Computed values

PET-OMAD-S (machine-learned potential) run on Hf1 Mo1 N2 (Pnnm, No. 58), +0.5% axial strain in the [010] direction finished: strain energy = 0.461 meV atom⁻¹, uniaxial stress (tension positive) = 2.740 GPa
PET-OMAD-S (machine-learned potential) run on B1 In1 N4 Sc2 (P3m1, No. 156) (remark: without LO-TO splitting) finished: top zone-centre optical mode = 1189 cm⁻¹
PBE+D3(BJ) run on Br1 P1 W1 (P-6m2, No. 187) finished: electronic density of states near the Fermi level (within about 0.2 eV) = 0.833 states/eV per atom
PBE run on B1 NaF, biaxially strained by +2% in the (111) plane finished: static relative permittivity = 6 [experiment: unstrained NaF (NaCl structure, Fm-3m): static permittivity 5.1 (300 K, 500 Hz to 20 MHz)]
PBE run on B20 PtAl, 8 GPa (remark: doubtful) finished: electronic density of states near the Fermi level (within about 0.2 eV) = 0.157 states/eV per atom
PBE+D3(BJ) run on Al1 F5 Ta1 (Immm, No. 71) finished: mass per unit volume = 5.306 g/cm3, mean NN distance = 1.835 angstrom, unit-cell edge length a = 3.393 angstrom, length of lattice vector b = 7.153 angstrom, lattice parameter c = 7.812 angstrom, ⟨d⟩ from the Al site to its 2 NNs = 1.696 angstrom
PBE run on cubic perovskite PbTiO3, Pmmm initial structure finished: volume per atom = 13 Å³/atom [experiment: PbTiO3 (P4mm): volume 12.62 Å³/atom (298 K, diffraction)]
rSCAN run on L12 PdPt3 finished: calculated energy band gap = 0.0 eV
PBEsol run on ordered Ga0.5Al0.5As (P3m1, No. 156) finished: single-crystal elastic constant C33 = 150.0 GPa, single-crystal elastic constant C44 = 32.37 GPa, polycrystalline Poisson's ratio ν (Hill average) = 0.262, calculated Vickers hardness (empirical relation) = 6.045 GPa, polycrystalline longitudinal elastic wave velocity vl = 5.259 km s⁻¹, transverse sound velocity vt of the polycrystalline aggregate = 2.988 km s⁻¹
PBE run on Co1 Cu1 Ni2 (P4mm, No. 99), biaxially strained by -2% in the (001) plane finished: electronic density of states near the Fermi level (within about 0.2 eV) = 1.123 states/eV per atom, ⟨vF⟩ = 2.579 10⁵ m/s, spin polarization near the Fermi level = -63.17 %, maximum site-projected spin moment = 1.693 μB, strain energy = 6.817 meV atom⁻¹, mean in-plane stress σ∥ (positive = tensile) = -5.033 GPa
PBEsol run on Al6 N5 P1 (P3m1, No. 156), biaxially strained by +2% in the (0001) plane finished: volume per atom = 12 Å³/atom
LDA run on ordered W0.5Mo0.5N (P3m1, No. 156) finished: electronic density of states near the Fermi level (within about 0.2 eV) = 0.343 states/eV per atom
r2SCAN run on Al3 Co2 Sm1 (P6/mmm, No. 191), biaxially strained by +0.5% in the (0001) plane finished: calculated energy band gap = 0.0 eV
PBE+D3(BJ) run on ordered W0.25Mo0.75S0.75Se1.25 (Pm, No. 6) finished: volume per atom = 19 Å³/atom
PET-OMat-S (machine-learned potential) run on ordered Si0.875Ge0.125 (P-43m, No. 215) finished: calculated Vickers hardness (empirical relation) = 8.885 GPa, polycrystalline longitudinal elastic wave velocity vl = 7.765 km s⁻¹, transverse sound velocity vt of the polycrystalline aggregate = 4.676 km s⁻¹, θD^el = 560.1 K
HSE06@PBE run on Cl3 Ge2 Mg2 N3 (R3, No. 146) finished: calculated smallest valence-to-conduction band gap at the same k-point = 2.962 eV
TPSS run on marcasite-type RuP2 (Pnnm), +3% uniaxial strain along [100], other dimensions held finished: direction-averaged hole mass mh (harmonic mean) = 0.254 m0
vdW-DF-C09 run on rock-salt SnS (Fm-3m) finished: volume per atom = 24 Å³/atom [experiment: volume 24.39 Å³/atom (diffraction)]
LDA run on C2 Mo1 Re1 S2 (P2/m, No. 10) finished: volume per atom = 14 Å³/atom
PET-OMat-S (machine-learned potential) run on C1 Ti1 W1 (P3m1, No. 156) finished: lowest zone-center optical phonon frequency (negative if imaginary) = 185.9 cm⁻¹
LDA run on antiperovskite Fe3NiN, same cell size and shape as Fe3PdN finished: net magnetic moment μ = 1.4 μB per atom [experiment: unstrained Fe3NiN (Pm-3m): saturation moment per atom 1.43 μB (powder)]
LDA run on monoclinic CoGe (C2/m, No. 12), biaxially strained by +2.4% in the (001) plane finished: electronic density of states near the Fermi level (within about 0.2 eV) = 0.590 states/eV per atom, mean in-plane stress σ∥ (positive = tensile) = 7.729 GPa
GLLB-SC run on As1 I1 Pb1 Sr1 (R3m, No. 160) finished: direction-averaged hole mass mh (harmonic mean) = 0.739 m0
AM05 run on Al2 Au1 Cu1 (P-3m1, No. 164) finished: electronic density of states near the Fermi level (within about 0.2 eV) = 0.384 states/eV per atom, ⟨vF⟩ = 9.671 10⁵ m/s
AM05 run on Ge7 Si4 Sn3 (R3m, No. 160), R3m site ordering, fraction of unlike pairs = 29% finished: electronic density of states near the Fermi level (within about 0.4 eV) = 0.070 states/eV per atom
PBEsol run on Sn2ZrPtS4Se4, sheet, +0.75% uniaxial strain in its plane, at right angles to a shortest lattice vector finished: IP = 5.9 eV
PBE+D3(BJ) run on ordered Sn0.5Si0.5O2 (Cc, No. 9) (remark: doubtful: it includes the strain energy of another functional's geometry) finished: E_form = -2.0 eV per atom
PBEsol run on WMoSe2Te2 (P3m1) finished: calculated smallest valence-to-conduction band gap at the same k-point = 1.199 eV
r2SCAN run on Fe1 H2 O2, 2D form, under an in-plane biaxial strain of -0.5% finished: net magnetic moment μ = 0.8 μB per atom
LDA run on Pb2SnS2Te (Immm), -1.5% biaxial strain in the (001) plane finished: strain energy = 4.171 meV atom⁻¹, mean in-plane stress σ∥ (positive = tensile) = -1.717 GPa
PBEsol run on Fe9 Ni1 Pd1 Pt1 (Amm2, No. 38) finished: longest Fe–neighbour distance in the first coordination sphere = 2.643 angstrom
MACE-MPA-0 (machine-learned potential) run on ordered PbSe0.4Te0.6 (C2/m, No. 12) finished: volume per atom = 33 Å³/atom